Hf3ZrSe7Te (P3m1) / rev-vdW-DF2 / mean density of states in a window of roughly ±0.4 eV centred on E_F: 0.192 states/eV per atom
W7Mo5 (Cmmm), V substituting for W (site 2 of 3), 1 in 14 / r²SCAN / lattice parameter along the a axis: 6.311 angstrom / cell length b: 18.90 angstrom / length of lattice vector c: 3.156 angstrom / mean dopant–neighbour distance over the 8 closest atoms: 2.716 angstrom / relative change in volume per atom: -0.693 %
La2Mn2CGe2 (C2/m), (010) surface, film thickness 8.2 Å / GGA-PBEsol / mean density of states in a window of roughly ±0.2 eV centred on E_F: 0.729 states/eV per atom / spin polarization P close to the Fermi level: -3.79 % / maximum local spin moment: 2.285 μ_B
MgZn2O3 (P-3m1), (11-20) surface, film thickness 6.0 Å / HISS / theoretical minimum direct energy gap: 3.045 eV; vs measured: MgZn2O3 (alloy, P63mc): band gap = 3.99 eV (film, optical transmission)
Na2LiLu3Rh3Sb3 (Imm2) / r²SCAN / bulk modulus: 100 GPa
Sc6As5Se (C2/m) / SCAN+rVV10 / mean density of states in a window of roughly ±0.4 eV centred on E_F: 0.204 states/eV per atom
CaAs2 (Pnma), (001) surface, 10.4 Å film / r²SCAN+D3(BJ)+SOC / E_vac − E_F: 3.49 eV
CdI2-type HfS2 / LDA / CBM effective mass: 0.56 m0